Calculated properties

| formula | symmetry | case | experiment | theory | remark | result |
|---|---|---|---|---|---|---|
| W₀.₆₂₅Cr₀.₃₇₅Te₂ | P6₃/mmc | random substitutional alloy | - | r²SCAN+rVV10 | - | formation energy -0.1 eV per atom |
| BiFeO4 | I41md | - | - | DFT-r2SCAN | - | volume 12 Å³ per atom |
| beta-Ga₂O₃ | - | complex of S on the O site and a missing Ga atom | - | DFT-r2SCAN | S_O–v_Ga can rearrange into a lower defect; v_Ga can rearrange into a lower defect | binding energy (positive if they attract) (S_O(0) + v_Ga(0) → S_O–v_Ga(0)) 4.17 eV; binding energy (positive if they attract) (S_O(0) + v_Ga(-1) → S_O–v_Ga(-1)) 2.45 eV; binding energy (positive if they attract) (S_O(0) + v_Ga(-3) → S_O–v_Ga(-3)) 0.69 eV |
| B3 BeS | - | missing Be atom | - | r²SCAN with HSE06 band edges | - | emission width at 300 K (electron capture at charge -1) 0.41 eV |
| RbBaScSi₃O₉ | P2₁/c | P on the Si site, site 4e at 0.37 0.74 0.06 | - | DFT-HSE06 | - | transition level above valence band (+1/-1) 5.30 eV; transition level below conduction band (+1/-1) 1.20 eV |
| Zn₃BeTe₄ | P4̄3m | (210) surface plane, a half layer of Zn termination above Te, Zn (out of ZnBe) and Te, from the bulk band edges | - | r²SCAN+rVV10 | - | electron affinity 2.7 eV |
| Li₅NbO₅ | C2/m | (001) surface plane, a half layer of Li termination above Li and O | - | DFT-r2SCAN | - | tensile surface stress averaged over directions 0.2 N/m |
| ramsdellite TiO2 | Pnma | (101) surface, ending in O over TiO, from the bulk band edges | TiO2 (I41/amd): ionisation energy 8.07 eV ((101) face, photoelectron spectroscopy) | DFT-r2SCAN | - | ionization energy 8.0 eV |
| ErSeI | Pmmn | - | - | r²SCAN+rVV10 | 4f levels left out | calculated layer band gap 2.74 eV |
| Tl₂Te₃ | C2/c | (001) surface plane, a half layer of Te termination above Te and Tl, from the bulk band edges | - | DFT-HSE06 | - | electron affinity 4.0 eV |
| HfV2MoO6 | R3 | (11-20) surface, ending in O over 2 O, from the bulk band edges | - | r²SCAN+U | - | ionization energy 4.7 eV |
| Mo₀.₇₃₃V₀.₂₆₇B | Cmcm | random substitutional alloy | - | DFT-r2SCAN | - | mixing energy -4.9 meV/atom; interaction parameter -0.050 eV per shared site; density 7.89 g/cm³; volume above Vegard's law 0.4 % |
| InGaO₃ II | - | (0001) surface plane, a half layer of GaO termination above O, from the bulk band edges | - | DFT-HSE06 | - | ionization energy 8.0 eV |
| AgZnAlF6 | P-31c | Sr on Ag's site | - | r²SCAN with HSE06 band edges | further charges may be stable | unpaired electrons (charge +1) 0.00; unpaired electrons (charge 0) 1 |
| Sc4Te3Se | Cmmm | (201) surface, ending in Sc over Sc2Te3Se | - | DFT-r2SCAN | - | tensile surface stress averaged over directions 1.6 N/m |
| TiS₂ | P3̄m1 | - | - | DFT-HSE06 | - | calculated layer band gap 0.79 eV |
| simmonsite Na₂LiAlF₆ | - | (001) surface plane, a half layer of Na termination above F | - | DFT-r2SCAN | - | filled surface states above valence top 0.35 eV; tensile surface stress averaged over directions 0.6 N/m |
| Co₄Al₃Ge | Pmmm | (011) surface plane, CoAl termination above CoGe | - | DFT-r2SCAN | - | work function 4.2 eV |
| hafnon (HfSiO₄) | - | complex of B on the Si site and Si on the Hf site | - | DFT-r2SCAN | the host may rearrange around B_Si–Si_Hf(+2) | transition level above valence band (+2/0) -0.17 eV |
| Sr₃AlSb₃ | Cmce | - | - | r²SCAN+rVV10 with HSE06 band edges | - | p type limit above valence band -0.33 eV; n type limit below conduction band -0.12 eV |
| BaHg | Pm-3m | (100) surface, ending in half a plane of Hg over Ba | - | DFT-r2SCAN | - | tensile surface stress averaged over directions -0.2 N/m |
| FeSb2 | Pnnm | - | formation enthalpy -15.1 kJ/mol (298 K) | DFT-r2SCAN | - | formation energy 0.1 eV per atom |
| Na2LuMoO4(PO4) | Ibca | Mo on Lu's site | - | DD-RSH-CAM | - | transition level above valence band (+3/+2) 2.13 eV; transition level below conduction band (+3/+2) 6.06 eV; transition level above valence band (+2/+1) 3.08 eV; transition level below conduction band (+2/+1) 5.11 eV; transition level above valence band (+1/0) 4.76 eV; transition level below conduction band (+1/0) 3.43 eV |
| α-Si₃N₄ | - | As on the N site, site 6c at 0.0 0.69 0.04, in the growth that favours it most | - | r²SCAN with HSE06 band edges | further charges may be stable | formation energy with Fermi level in mid gap 4.22 eV |
| β-AlF₃ | - | S on the F site, site 16h at 0.18 0.11 0.53, in the growth that favours it most | - | r²SCAN with HSE06 band edges | further charges may be stable | formation energy with Fermi level in mid gap 2.43 eV |
| MnAl₂Si | P6₃/mmc | (101̄0) surface plane, a half layer of Si termination above MnAl₂ | - | DFT-r2SCAN | - | tensile surface stress averaged over directions 1.7 N/m |
| MAX-phase Mo₂GaC | - | neutral missing Ga atom, Ga-rich | - | DFT-r2SCAN | - | formation energy 1.6 eV |
| alpha-Cu3V2O8 | P-1 | (010) surface, ending in half a plane of Cu over O, from the bulk band edges | - | DFT-HSE06 | - | electron affinity 4.7 eV |
| Ba2GeTe2S2 | P21/m | (10-4) surface, ending in Ba0.5Te0.5 (out of Ba2GeTe2S2) over half a plane of Ba2GeTe2S2, Ba1.5GeTe1.5S2 (out of Ba2GeTe2S2) and Ba2GeTe2S2 | - | r²SCAN+rVV10 | - | surface energy 0.5 J/m² |
| polar orthorhombic HfO₂ | - | N hopping between interstitial positions, -3 charge state | - | DFT-r2SCAN | r2SCAN's barrier changed by -0.35 eV from the smaller supercell to the larger, so it may not be converged in the cell's size; this method missed its lab check | migration barrier (along [0 0 1]) 1.28 eV |
| WO3 | Pbcn | interstitial Cu, in the growth that favours it most | - | r²SCAN with HSE06 band edges | further charges may be stable | formation energy with Fermi level at valence band top (charge +3) -5.12 eV; formation energy with Fermi level at valence band top (charge +2) -4.35 eV; formation energy with Fermi level at valence band top (charge +1) -2.03 eV; formation energy with Fermi level at valence band top (charge 0) 0.84 eV |
| X1-Y₂SiO₅ | - | O self-interstitial, in the growth that favours it most | - | r²SCAN with HSE06 band edges | further charges may be stable | formation energy with Fermi level at valence band top (charge +2) 0.89 eV; formation energy with Fermi level at valence band top (charge +1) 1.34 eV; formation energy with Fermi level at valence band top (charge 0) 2.40 eV; formation energy with Fermi level at valence band top (charge -1) 5.32 eV; formation energy with Fermi level at valence band top (charge -2) 8.24 eV |